Experimentally, InAgSe2 (I-42d) has a volume of 27.27 Å³/atom (diffraction). Within HSEsol, rhombohedral InAgSe2 (space group R-3m) is found to have an atomic volume of 22 Å3/atom. Within HSE06, hexagonal NbTa3N4 (space group P-6m2) is found to have a calculated band gap of 0.0 eV. cubic CoNb3 (space group Fm-3m) was studied in HSE06, where its elastic stiffness coefficient c44 equals 63.47 GPa, its Poisson's ratio from the Hill-averaged bulk and shear moduli equals 0.313, its vL (polycrystal) equals 5.853 km s⁻¹, its polycrystalline transverse sound velocity equals 3.053 km s⁻¹ and its Debye characteristic temperature from elastic data equals 406.0 K. tetragonal B2PAs (space group I-42d) was studied in PBE0, where its calculated band gap equals 2.6 eV. Within r2SCAN, MgZrCuAg (space group F-43m) is found to have an atomic volume of 18 Å3/atom. tetragonal SnInPt2 (space group P4/mmm) was studied in PET-OMAD-S (machine-learned potential) (remark: without LO-TO splitting), where its highest-frequency Γ mode without LO–TO splitting equals 157 cm⁻¹. rhombohedral ThOHI (space group R-3m) was studied in SevenNet-0+D3(BJ) (machine-learned potential), where its atomic volume equals 19 Å3/atom. tetragonal ZnCd2MgS4 (space group P-42m) was studied in r2SCAN, where its atomic volume equals 23 Å3/atom.